According to r2SCAN+rVV10, BaYTe2 [#160] has a ρλ along the worst axis of 41.5 ×10⁻¹⁶ Ω m².

According to DFT (r2SCAN), KIn3Cr2O8(OH)6 [#166] has a m_e* in the ab plane of 8.8 mₑ and an electron effective mass along the c axis of 5.1 mₑ.

According to DFT (r2SCAN), Sr4MgIn [#123] has a plasma frequency ω_p of 2.97 eV, an rms band velocity at the Fermi level of 5.20 ×10⁵ m/s, a ρλ of 31.2 ×10⁻¹⁶ Ω m², a min. plasma freq. of 1.88 eV, an ω_p,max of 3.39 eV and a resistivity × MFP along the best axis of 24.8 ×10⁻¹⁶ Ω m².

According to r2SCAN+rVV10, Ga4Bi3As [#160] has a mean Bader atomic volume of gallium of 21.5 Å³, a mean Bader atomic volume of bismuth of 38.3 Å³ and a mean Bader atomic volume of arsenic of 32.5 Å³.

According to hybrid DFT (HSE06), Na2NpBr6 [#136] has a theoretical smallest direct band-gap energy E_g,dir of 2.81 eV.

According to DFT (r2SCAN), Y2PtAl3 [R-3m] has a 4d orbital population per Y atom (occupied states) of 2.2, an occupied Y 4d band center relative to the Fermi level of -2.18 eV, a 5d orbital population per Pt atom (occupied states) of 9.0, an occupied Pt 5d band center relative to the Fermi level of -3.81 eV, a 3p orbital population per Al atom (occupied states) of 2.3 and an occupied Al 3p band center relative to the Fermi level of -3.17 eV.

At the DFT (r2SCAN) level, Na4NpS5 [#87] shows an EFG tensor eigenvalue V_zz for Na of 0.81 ×10²¹ V/m², an asymmetry parameter of the electric field gradient at Na of 0.01, a size of the Na NMR quadrupolar coupling C_Q of 2.03 MHz and a position of the highest-frequency peak in the sodium NQR spectrum of 1.01 MHz.

According to DFT (r2SCAN), LaPd4Si12 [#204] has a real part of the relative permittivity at 633 nm of 2.1 and an imaginary relative permittivity (2nk) at 633 nm of 21.

At the r2SCAN+U level, Sr3CoTa2O9 [#164] shows a shear modulus of 77.3 GPa, a modulus of elasticity of 200 GPa, a Poisson's ratio of 0.29, a crystal density of 7.08 g/cm3, a bulk modulus (K) of 160 GPa and an elastic anisotropy (universal index) of 0.04.

At the r2SCAN+U+rVV10 level, Ga2VBr8 [#12] shows a theoretical bandgap of 2.3 eV.

At the DFT (r2SCAN) level, Cu5Ga3 [Cmmm] shows an ε_2 at 3 eV excluding the intraband (Drude) term of 8.6 and an ε_2 at 5 eV excluding the intraband (Drude) term of 8.6.

At the DFT (r2SCAN) level, Ba3Ag4Al2 [#12] shows a volume of 29 Å³ per atom.

At the r2SCAN+U level, ZrTiMoO6 [#7] shows a C11 of 277 GPa, a C12 of 195 GPa, a C13 of 164 GPa, a C22 of 277 GPa, a C23 of 164 GPa and a C33 of 440 GPa.

According to DFT (r2SCAN), L12 ScAl3 [Pm-3m] has a nearest-neighbour Sc–Al distance of 2.89 Å.

According to DFT (r2SCAN), BaNbRhAs2 [I-4m2] has a density of states at the Fermi energy of 0.57 per eV per atom.

According to DFT (r2SCAN), zinc orthotellurate (Zn3TeO6) [#15] has a volume of 11 Å³ per atom. Experiment gives it a volume of 11.32 Å³/atom (293 K, diffraction).

At the DFT (r2SCAN) level, MoAl5 [#150] shows a volume-normalized absorption cross section of a small nanosphere in water (400–700 nm) of 7.6 μm²/μm³ and a volume-normalized absorption cross section of a small nanosphere in water (700–1350 nm) of 2.7 μm²/μm³.

At the r2SCAN+U level, Ni3Ti2Te3O16 [#8] shows a B_0 of 96 GPa.

At the r2SCAN+rVV10 shifted to the HSE06 gap level, C18H12ClN5 [P-1] shows a long-wavelength refractive index of 1.85, an optical permittivity ε_opt of 3.42, a refractive index n (λ = 589 nm) of 1.92, an optical anisotropy Δn in the long-wavelength limit of 0.269, an optical birefringence at 589 nm of 0.335 and an Abbe number V_d of 16.

At the r2SCAN+rVV10 level, SrLuAuSe3 [#11] shows a mean Bader atomic volume of strontium of 18.9 Å³, a mean Bader atomic volume of lutetium of 14.1 Å³, a mean Bader atomic volume of gold of 22.1 Å³ and a mean Bader atomic volume of selenium of 31.2 Å³.

According to DFT (r2SCAN), FeB-type titanium monoboride has a ΔE_f of -0.9 eV atom⁻¹. In the lab, it shows a formation enthalpy of -38.3 kcal/mol (298 K, high-temperature equilibrium).

At the DFT (r2SCAN) level, Mg2Rh3Sn [#164] shows a nearest-neighbour Mg–Rh distance of 2.67 Å and a nearest-neighbour Rh–Sn distance of 2.69 Å.

At the DFT (r2SCAN) level, Li4PdGeO6 [C2] shows an effective mass of holes at an angle of 11° to [101] of 2.9 mₑ, a hole effective mass along b of 3.4 mₑ and an effective mass of holes at an angle of 11° to [10−1] of 9.8 mₑ.

At the DFT (r2SCAN) level, NbV4Mo3 [#47] shows a CIE L* of 82, an a* value of -2, a yellowness (b*) of 3 and a CIELAB chroma C* of 4.